Simulation summary

Hf1 Se2, Bi dopant on a Hf site (BiHf) in a sheet, site fraction 1/12; PBE; theoretical widest DOS gap near the Fermi level EF 0.706 eV; theoretical energy gap between occupied and unoccupied states 0.000 eV
wurtzite InN; MACE-MPA-0 (machine-learned potential); atomic volume 16.2 Å^3/atom; vs observed: volume 15.39 Å³/atom (diffraction)
3C-Ag, substitutional Li dopant (LiAg), site fraction 1/27; WC (remark: doubtful: it includes the strain energy of another functional's geometry); ΔE_sub -0.58 eV
Ga1 In1 Se2 [P3m1], freestanding sheet, 3-layer-thick film; LDA (remark: doubtful); ionization potential 5.21 eV
Ge1 Pd4 Pt2 Si2 [Amm2]; SevenNet-l3i5 (machine-learned potential); G_VRH 31.40 GPa; polycrystalline Young's modulus (Hill) 88.72 GPa; polycrystalline Poisson's ratio ν (Hill average) 0.413; longitudinal sound speed in the polycrystalline material 4.267 km s⁻¹; aggregate shear-wave velocity VS 1.646 km s⁻¹; Debye temperature from elastic constants 225.1 K
Ge4 Hf1 Si4 Ti1 Zr2 [C2]; LDA (remark: doubtful: it includes the strain energy of another functional's geometry); ΔH_mix relative to ZrTiGe2Si2 (C2) and ZrHfGe2Si2 (C2) 0.169 meV per atom
Sn3SiS4Se4, sheet; LDA (remark: doubtful); ionization potential 6.33 eV
C1 Ge3 [P3m1], (11-20) facet, 5.4-Å-thick slab; PET-OMat-S (machine-learned potential); surface formation energy 0.46 J m-2
C1 N1 Nb4 [P2_1/m], Hf dopant on a Nb site (HfNb) (next to 3 C), 12.5% Hf doping; r2SCAN; average DOS within approximately ±0.4 eV of the Fermi level 0.387 states/eV per atom
C2 Cr1 Ti1 [R-3m]; PBE; average DOS within approximately ±0.4 eV of the Fermi level 0.553 states/eV per atom
Ca1 Mn1 Zn2 [P4/nmm], (100) facet, 6.1-Å-thick slab; PBEsol; average DOS within approximately ±0.2 eV of the Fermi level 0.977 states/eV per atom; DOS spin polarization near EF -8.16 %; highest spin magnetic moment among all atomic sites 2.705 μ_B
Al1 N6 Sc3 Y2 [C2/m], (010) facet, 4.9-Å-thick slab; PET-OMat-S (machine-learned potential); surface formation energy 2.36 J m-2
Al1 Ga1 In2 O6 [P-6m2], neutral Al-on-In antisite (AlIn), 30-atom cell, μi = μi(pure element); LDA (remark: doubtful: it includes the strain energy of another functional's geometry); formation energy E_f -3.09 eV
MnP-type PdGe [Pnma], (100) surface, 8.6 Å film; optB88-vdW; work function 4.65 eV
Na1 S1 Sb1 Se1 [R3m], (11-20) facet, 8.1-Å-thick slab; PBE; theoretical minimum direct band gap 1.651 eV
V1 W2 [Fmmm]; PBEsol; E_form -0.07 eV/atom
O3 Sn1 Sr1 [Imma], neutral Sr-on-Sn antisite (SrSn), 30-atom cell, μi = μi(pure element); revPBE+D3(BJ) (remark: doubtful: it includes the strain energy of another functional's geometry); formation energy E_f 3.01 eV
SrMg3 [P63/mmc]; PBE; E_form -0.01 eV/atom
Al1 N2 Sc1 [Cm], Mg dopant on a Sc site (MgSc) (site 3 of 3), site fraction 1/6; PBE; net magnetic moment of the simulation cell (spin only) 0.998 μ_B; highest spin magnetic moment among all atomic sites 0.261 μ_B
C1 Ge1 Sn14 [F-43m]; PBE; atomic volume 32.9 Å^3/atom
orthorhombic RuB2, (100) facet, 5.7-Å-thick slab; PBEsol; work function 5.14 eV
cubic PdSe2, (010) facet, 6.3-Å-thick slab; PBE; work function 5.11 eV; vs observed: PdSe2 (puckered pentagonal layered, Pbca): work function 4.88 eV (film, 20 layers, Kelvin probe force microscopy)
vacancy-ordered double perovskite Cs2ZrI6, (111) facet, 20.0-Å-thick slab; PBEsol; E_vac − E_CBM 3.81 eV
Re1 W1, (010) thin film, ~9 Å thick ({110} of the parent cubic lattice), outermost Re replaced by Mo; PBE; average DOS within approximately ±0.2 eV of the Fermi level 1.005 states/eV per atom
InGaC3N6 [R3c]; PBE+D4 (remark: doubtful: it includes the strain energy of another functional's geometry); ΔH_mix relative to Ga2C3N6 (R-3c) and In2C3N6 (R-3c) 7.141 meV per atom
Ge2 Sn1 Te3 [Cm], Bi dopant on a Sn site (BiSn), site fraction 1/4; PET-OMAD-S (machine-learned potential); ΔE_sub 0.31 eV
Al2 As3 Ga2 Sb1 [R3m], (11-20) facet, 8.3-Å-thick slab; PBE; ionization potential 5.00 eV
CsCl-type ScCu, (110) facet, 13.8-Å-thick slab; optB86b-vdW (remark: doubtful: it includes the strain energy of another functional's geometry); surface formation energy 1.50 J m-2
Gd1 Ge2 Y1 [Amm2], (010) facet, 4.3-Å-thick slab; PBEsol; highest spin magnetic moment among all atomic sites 7.048 μ_B
I1 S1 Sb1 [P2_1/m]; PBEsol; mean separation ⟨d⟩ between sulfur and its 3 closest neighbors 2.624 Å
Sc1 Th1 [P4/mmm]; r2SCAN+rVV10 (remark: doubtful); average DOS within approximately ±0.4 eV of the Fermi level 1.204 states/eV per atom
C1 N5 Zr6 [P-3m1], S dopant on a N site (SN) (site 2 of 3), 20% S doping; r2SCAN; average DOS within approximately ±0.4 eV of the Fermi level 0.337 states/eV per atom